compound  symmetry  functional  result  lab value
NaV2O4  Pnma, no. 62  r²SCAN  elastic shear modulus 87 GPa; Young's modulus of elasticity 223 GPa  -
zinc-blende BePo  F-43m  HSE06 with spin-orbit coupling  calculated VBM–CBM gap 1.4 eV  -
ScTi4N4  I4/m, no. 87  r²SCAN  B0 227 GPa  -
K2O  R-3m, no. 166  HSE06+D3  V/N 26 Å³ per atom  K2O (Fm-3m): volume = 22.22 Å³/atom (diffraction)